DFT results

With B1WC, we obtain for S2 Sn1 in #166 (uniaxially strained by -1.2% along [1-100]) a calculated smallest direct gap of 2.358 eV. Experimentally, unstrained S2 Sn1 (CdI2 type (C6), P-3m1) has a smallest direct gap of 2.88 eV (direct transition, optical absorption). Calculations on ordered Al0.25Ga0.75N in #25 with HSE yield a calculated smallest direct gap of 3.539 eV. When Al0.25Ga0.75N (alloy, P63mc) is measured, the band gap is 3.95 eV (film, 106 nm, 300 K, spectroscopic ellipsometry). Calculations on β-GaS ([11-20], [1-100] shear strain component = +4.5%) with LC-ωPBE yield a calculated smallest direct gap of 7.693 eV. Experimentally, unstrained GaS (P63/mmc) has a smallest direct gap of 3.05 eV. With DSH, we obtain for Zn4SeTe2S in Cm a calculated smallest direct gap of 2.128 eV. With rSCAN, we obtain for ordered Cd0.25Zn0.75O in #115 (biaxial ε∥ = -1.5%, (001) plane) a calculated smallest direct gap of 0.621 eV. Experimentally, Cd0.25Zn0.75O (alloy, P63mc) has a band gap of 2.46 eV (film, near-band-edge luminescence). Calculations on C22H12S4 in P-1 with HSE06+D3 yield a calculated smallest direct gap of 2.453 eV. Calculations on C6H4BrNO2 in P1 (at 2 GPa) with DD-r2SCANH yield a calculated smallest direct gap of 5.609 eV. With GW (G₀W₀@r2SCAN), we obtain for As1 Ga5 N2 P2 in #44 (uniaxially strained by -2% along [010]) a calculated smallest direct gap of 1.239 eV.